First-principles data

Task: estimate the DFT (r2SCAN) result for AlCu in P6/mmm, #191 (uniaxial strain ε = +1.2% along [1-100]).
Answer: lattice constant a 5.029 Å, density 5.027 g/cm³, mean distance to the nearest neighbour 2.493 Å, shortest distance from Al to its first shell of neighbours 2.478 Å, longest distance from Al to its first shell of neighbours 2.523 Å and mean transverse strain -0.376 %
Measurements on unstrained AlCu (body-centered orthorhombic) find a density of 5.13 g/cm³.

Q: What does DFT (r2SCAN) give for CsHgF in P4/nmm, #129?
A: The lattice constant a is 4.194 Å, the lattice constant c is 10.08 Å, the density is 6.604 g/cm³ and the mean distance to the nearest neighbour is 2.935 Å.

Task: estimate the DFT (r2SCAN) result for Li2Ga in Cmcm, #63 (uniaxial strain ε = -1% along [010]).
Answer: lattice constant a 4.525 Å, lattice constant b 9.288 Å, lattice constant c 4.327 Å, density 3.053 g/cm³, mean distance to the nearest neighbour 2.630 Å and shortest distance from Ga to its first shell of neighbours 2.587 Å
Measurements on Li2Ga (Cmcm) find a = 4.562, b = 9.542, c = 4.364 Å (X-ray diffraction, on the paper's own axes).

Q: What does DFT (r2SCAN) give for Ba3NiO4 in R-3c, #167 (uniaxial strain ε = -2.4% along [11-20])?
A: The lattice constant a is 7.832 Å, the lattice constant c is 16.81 Å, the density is 6.069 g/cm³, the mean distance to the nearest neighbour is 2.243 Å, the shortest distance from Ni to its first shell of neighbours is 1.803 Å and the longest distance from Ni to its first shell of neighbours is 1.816 Å.

Task: estimate the hybrid DFT (HSE06) result for Cd2Mg3S2Te3 in R3m, #160.
Answer: lattice constant a 4.381 Å, lattice constant c 54.18 Å, density 4.120 g/cm³, mean distance to the nearest neighbour 2.654 Å, shortest distance from Te to its first shell of neighbours 2.742 Å and longest distance from Te to its first shell of neighbours 2.795 Å

Q: What does DFT (PBEsol) give for chalcopyrite CuBS2?
A: The lattice constant a is 4.946 Å, the lattice constant c is 9.012 Å, the density is 4.172 g/cm³, the mean distance to the nearest neighbour is 2.014 Å, the shortest distance from B to its first shell of neighbours is 1.938 Å and the longest distance from B to its first shell of neighbours is 1.938 Å.
In experiments on it, a = 5.044, c = 8.947 Å (powder X-ray diffraction).

Q: What does r²SCAN+D3(BJ) give for PdPtSn2S8 in P-1, #2 (biaxial ε∥ = +1.2%, (100) plane)?
A: The lattice constant a is 5.892 Å, the lattice constant b is 7.259 Å, the lattice constant c is 7.260 Å, the density is 5.248 g/cm³, the mean distance to the nearest neighbour is 2.429 Å and the shortest distance from S to its first shell of neighbours is 2.394 Å.

Q: What does hybrid DFT (HSE06) give for LaHS2 in P21/m, #11?
A: The lattice constant a is 5.554 Å, the lattice constant b is 4.500 Å, the lattice constant c is 7.568 Å, the density is 3.784 g/cm³, the mean distance to the nearest neighbour is 2.105 Å and the β of the conventional cell is 108.8 °.

Task: estimate the DFT (r2SCAN) result for CaWO4 in I41/a, #88 (uniaxial strain ε = +1% along [001]).
Answer: lattice constant a 5.231 Å, lattice constant c 11.45 Å, density 6.100 g/cm³, mean distance to the nearest neighbour 1.900 Å, shortest distance from Ca to its first shell of neighbours 2.454 Å and longest distance from Ca to its first shell of neighbours 2.463 Å
Experiment gives unstrained CaWO4 (I41/a) a = 5.243, c = 11.374 Å (diffraction) and a density of 6.06 g/cm³ (phosphor).

Task: estimate the DFT (PBEsol) result for LaPtSi3 in Fmm2, #42.
Answer: lattice constant a 6.111 Å, lattice constant b 6.125 Å, lattice constant c 9.604 Å, density 7.728 g/cm³, mean distance to the nearest neighbour 2.560 Å and mean distance from Pt to its 5 nearest neighbours 2.416 Å

Task: estimate the DFT (r2SCAN) result for GeO2 in Pna21, #33.
Answer: lattice constant a 5.146 Å, lattice constant b 7.117 Å, lattice constant c 5.052 Å and density 3.756 g/cm³
In the lab, GeO2 (amorphous) shows a density of 3.64 g/cm³.

Q: What does r²SCAN+D3(BJ) give for Hf2Sn3S4Se6 in P3m1, #156?
A: The lattice constant a is 3.737 Å, the lattice constant c is 30.56 Å, the density is 5.910 g/cm³ and the mean distance to the nearest neighbour is 2.633 Å.

Q: What does DFT (r2SCAN) give for In5As2Sb3 in Imm2, #44 (biaxial ε∥ = -4.5%, (001) plane)?
A: The lattice constant a is 4.311 Å, the lattice constant b is 21.57 Å, the lattice constant c is 6.656 Å, the density is 5.844 g/cm³, the mean distance to the nearest neighbour is 2.687 Å and the shortest distance from In to its first shell of neighbours is 2.623 Å.

Task: estimate the DFT (r2SCAN) result for TiPtSi in F-43m.
Answer: lattice constant a 5.870 Å, density 8.900 g/cm³, mean distance to the nearest neighbour 2.542 Å, shortest distance from Pt to its first shell of neighbours 2.542 Å and longest distance from Pt to its first shell of neighbours 2.542 Å

Task: estimate the r²SCAN+D3(BJ) result for 2H-WS2 (uniaxial strain ε = -1% along [1-100]).
Answer: lattice constant a 3.147 Å, lattice constant c 12.41 Å, density 7.688 g/cm³, mean distance to the nearest neighbour 2.397 Å, shortest distance from S to its first shell of neighbours 2.397 Å and longest distance from S to its first shell of neighbours 2.405 Å
As measured, unstrained WS2 (2H, P63/mmc) has a = 3.154 Å. As measured, unstrained WS2 (tungstenite, hexagonal, P63/mmc) has a density of 7.5 g/cm³ (283 K).

Task: estimate the DFT (r2SCAN) result for Fe2Ni2Al in R-3m, #166.
Answer: lattice constant a 3.990 Å, lattice constant c 12.64 Å, density 7.321 g/cm³ and mean distance to the nearest neighbour 2.448 Å

Task: estimate the hybrid DFT (HSE06) result for ScBiS3 in R3c, #161 (uniaxial strain ε = +0.8% along [1-100]).
Answer: lattice constant a 6.863 Å, lattice constant c 17.77 Å, density 4.839 g/cm³, mean distance to the nearest neighbour 2.590 Å, shortest distance from Sc to its first shell of neighbours 2.555 Å and longest distance from Sc to its first shell of neighbours 2.633 Å

Task: estimate the DFT (r2SCAN) result for Cs2AlH5 in P4/mmm.
Answer: lattice constant a 6.412 Å, lattice constant c 3.873 Å, density 3.106 g/cm³ and mean distance to the nearest neighbour 2.079 Å

Task: estimate the DFT (r2SCAN) result for Ti6O in P-31m, #162 (uniaxial strain ε = -2% along [11-20]).
Answer: lattice constant a 5.115 Å, lattice constant c 4.741 Å, density 4.758 g/cm³, mean distance to the nearest neighbour 2.082 Å, shortest distance from Ti to its first shell of neighbours 2.066 Å and longest distance from Ti to its first shell of neighbours 2.094 Å
Measurements on unstrained Ti6O (P-31m) find a = 5.13, c = 4.74 Å (diffraction).

Task: estimate the hybrid DFT (HSE06) result for Mg2CdHg4S7 in R3m, #160 (biaxial ε∥ = +0.5%, (0001) plane).
Answer: lattice constant a 4.159 Å, lattice constant c 70.32 Å, density 5.616 g/cm³, mean distance to the nearest neighbour 2.517 Å, shortest distance from Cd to its first shell of neighbours 2.546 Å and longest distance from Cd to its first shell of neighbours 2.558 Å

Q: What does DFT (PBEsol) give for Ga3AlAs2Sb2 in P3m1, #156?
A: The lattice constant a is 4.157 Å, the lattice constant c is 13.68 Å, the density is 5.107 g/cm³, the mean distance to the nearest neighbour is 2.519 Å, the shortest distance from Sb to its first shell of neighbours is 2.588 Å and the longest distance from Sb to its first shell of neighbours is 2.656 Å.

Q: What does DFT (PBEsol) give for rock-salt MgS in Fm-3m, #225?
A: The lattice constant a is 5.178 Å, the density is 2.696 g/cm³, the mean distance to the nearest neighbour is 2.589 Å and the mean distance from S to its 6 nearest neighbours is 2.589 Å.
Experiment gives it a = 5.19 Å (NaCl, 298 K) and a density of 2.66 g/cm³ (calculated from X-ray cell).

Task: estimate the DFT (r2SCAN) result for ScW2Al4 in I4/mmm, #139.
Answer: lattice constant a 6.604 Å, lattice constant c 5.291 Å, density 7.492 g/cm³ and mean distance to the nearest neighbour 2.641 Å

Task: estimate the DFT (r2SCAN) result for wurtz-stannite Cu2ZnSiS4 (uniaxial strain ε = +2.25% along [001]).
Answer: lattice constant a 7.274 Å, lattice constant b 6.374 Å, lattice constant c 6.253 Å, density 3.996 g/cm³, mean distance to the nearest neighbour 2.208 Å and shortest distance from Zn to its first shell of neighbours 2.330 Å
Measurements on Cu2ZnSiS4 (Pmn21) find a = 7.437, b = 6.4, c = 6.139 Å (single crystal, 296 K, single-crystal X-ray diffraction, on the paper's own axes). Measurements on unstrained Cu2ZnSiS4 (orthorhombic, Pmn21) find a density of 3.964 g/cm³ (calculated from X-ray cell).

Q: What does DFT (PBEsol) give for Ba2Sr2InGa3Al4 in I4mm, #107?
A: The lattice constant a is 6.337 Å, the lattice constant c is 15.81 Å, the density is 4.613 g/cm³ and the mean distance to the nearest neighbour is 2.925 Å.

Task: estimate the hybrid DFT (HSE06) result for Cs2FeCdC6N6 in Fm-3m, #225 (8 GPa).
Answer: lattice constant a 10.37 Å, density 3.520 g/cm³, mean distance to the nearest neighbour 1.581 Å, shortest distance from N to its first shell of neighbours 1.158 Å, longest distance from N to its first shell of neighbours 1.158 Å and change in volume -11.10 %

Task: estimate the DFT (r2SCAN) result for LiSnAs in R-3m, #166 (biaxial ε∥ = -1%, (10-10) plane).
Answer: lattice constant a 4.223 Å, lattice constant c 25.81 Å, density 5.055 g/cm³, mean distance to the nearest neighbour 2.671 Å, shortest distance from Li to its first shell of neighbours 2.611 Å and longest distance from Li to its first shell of neighbours 2.953 Å

Q: What does hybrid DFT (HSE06) give for CuAgZnSiSTe3 in P1, #1 (biaxial ε∥ = +1.6%, (001) plane)?
A: The lattice constant a is 5.961 Å, the lattice constant b is 6.004 Å, the lattice constant c is 7.178 Å, the density is 5.354 g/cm³, the mean distance to the nearest neighbour is 2.415 Å and the shortest distance from Ag to its first shell of neighbours is 2.539 Å.

Q: What does DFT (r2SCAN) give for Hf3RhCu2 in P4/mmm, #123?
A: The lattice constant a is 3.271 Å, the lattice constant c is 9.461 Å, the density is 12.56 g/cm³ and the mean distance to the nearest neighbour is 2.794 Å.

Q: What does DFT (PBEsol) give for SrAuCuGe2 in I-4m2, #119 (biaxial ε∥ = +0.75%, (001) plane)?
A: The lattice constant a is 4.372 Å, the lattice constant c is 10.29 Å, the density is 8.329 g/cm³, the mean distance to the nearest neighbour is 2.698 Å, the shortest distance from Sr to its first shell of neighbours is 3.340 Å and the longest distance from Sr to its first shell of neighbours is 3.376 Å.

Q: What does DFT (r2SCAN) give for TaNbBi2 in Pmm2 (-2% biaxial strain in the (010) plane)?
A: The lattice constant a is 3.741 Å, the lattice constant b is 3.918 Å, the lattice constant c is 12.34 Å, the density is 12.71 g/cm³, the mean distance to the nearest neighbour is 2.858 Å and the shortest distance from Nb to its first shell of neighbours is 2.861 Å.

Task: estimate the DFT (PBEsol) result for Ti3Mn2Fe in P4/mmm, #123 (biaxial ε∥ = -3%, (001) plane).
Answer: lattice constant a 2.845 Å, lattice constant c 8.994 Å, density 7.057 g/cm³, mean distance to the nearest neighbour 2.507 Å, shortest distance from Fe to its first shell of neighbours 2.506 Å and longest distance from Fe to its first shell of neighbours 2.506 Å